At the HSE level, AgBGe4N4 in P-43m, no. 215 shows a theoretical smallest direct gap of 2.783 eV and a hole mass (harmonic mean over directions) of 1.128 m_e. As measured, Ba2In2O5 (Ima2) has an optical gap of 2.94 eV (at an unstated temperature, by diffuse reflectance spectroscopy, on a polycrystal). At the DSH level, Ba2In2O5 in Ima2, no. 46 shows a theoretical smallest direct gap of 3.116 eV. At the HSE level, MgAlInSiO6 in R3, no. 146 shows a theoretical smallest direct gap of 5.603 eV and a hole mass (harmonic mean over directions) of 1.992 m_e. At the HSE level, YAlGeO5 in Pbam (+1.5% biaxial strain in the (010) plane) shows a theoretical smallest direct gap of 5.833 eV. At the HSE level, Be3CdHg3S7 in R3m shows a theoretical smallest direct gap of 1.215 eV. According to HSE, Ba4CaTe5 in R-3m, no. 166 (+3% (0001) biaxial strain, out-of-plane dimension fixed) has a theoretical smallest direct gap of 2.859 eV, an energy relative to the unstrained cell of 15.65 meV/atom and a mean in-plane stress, positive in tension of 1.915 GPa. At the HSE06+D3 level, C4H16B5NO11 in P1, no. 1 ((001) biaxial strain, ε = +1.5%) shows a theoretical smallest direct gap of 7.194 eV. At the B1WC level, C2H6N10O2 in P-1, no. 2 ((001) biaxial strain, ε = +1%) shows a theoretical smallest direct gap of 4.718 eV. According to GGA-PBEsol, Sr6AsP2At3 in C2/m (+2% uniaxial strain along [100]) has a theoretical smallest direct gap of 1.475 eV. According to r²SCAN, Cd2Zn3Se3Te2 in R3m, no. 160 (in the unit cell of Hg2Zn3Se3Te2) has a theoretical smallest direct gap of 0.370 eV. At the HSE06+D3 level, CS14 in R-3m, no. 166 (under 1 GPa pressure) shows a theoretical smallest direct gap of 3.604 eV and a hole mass (harmonic mean over directions) of 2.357 m_e. According to HSE06+D3(BJ), C24H12B2N4S4 in P-1, no. 2 (under 0.5 GPa pressure) has a theoretical smallest direct gap of 1.279 eV. In experiments on C8H22N2O20 (P-1), the optical gap is 4.01 eV. At the HSE06+D3(BJ) level, C8H22N2O20 in P-1 shows a theoretical smallest direct gap of 4.866 eV. At the vdW-DF-cx level, SrPb2SnTe4 in P4/mmm, no. 123 shows a theoretical smallest direct gap of 0.917 eV. At the r2SCANh level, SbNO in I212121, no. 24 (uniaxial strain ∥ [001]: -4.5%, transverse dimensions constant) shows a theoretical smallest direct gap of 2.732 eV. At the r2SCAN+D3(BJ)-ATM level, C14H12Br4 in P-1, no. 2 shows a theoretical smallest direct gap of 2.854 eV. At the HSE level, MgZnCo4S8 in F-43m, no. 216 ((111) biaxial strain, ε = -2%) shows a theoretical smallest direct gap of 2.414 eV, an energy relative to the unstrained cell of 9.627 meV/atom and a mean in-plane stress, positive in tension of -4.740 GPa. According to r²SCAN, As3Cl14Br in I4/m, no. 87 has a theoretical smallest direct gap of 1.320 eV. According to DD-r2SCANH, MgIn2Se2S2 in C2, no. 5 has a theoretical smallest direct gap of 2.742 eV. At the GLLB-SC level, C4H5N3O2 in P1 (at 6 GPa) shows a theoretical smallest direct gap of 2.806 eV. According to HSE, Ga6AlN2As5 in Cm, no. 8 (-1.2% uniaxial deformation along [010]) has a theoretical smallest direct gap of 0.781 eV, an energy relative to the unstrained cell of 1.214 meV/atom and a uniaxial stress, positive in tension of -1.680 GPa. Experiment gives unstrained InSe (rhombohedral, R3m) a smallest direct gap of 1.35 eV. At the EV93 level, InSe in C2/m, no. 12 (uniaxial strain ∥ [100]: +2%, transverse dimensions constant) shows a theoretical smallest direct gap of 1.655 eV. According to PBEsol+D3(BJ), SO3 in P21/c, no. 14 ((001) biaxial strain, ε = +3%) has a theoretical smallest direct gap of 5.772 eV. As measured, Se (P3221) has a smallest direct gap of 1.95 eV (at an unstated temperature). According to HSE06+D3(BJ), Se in C2221, no. 20 has a theoretical smallest direct gap of 2.059 eV.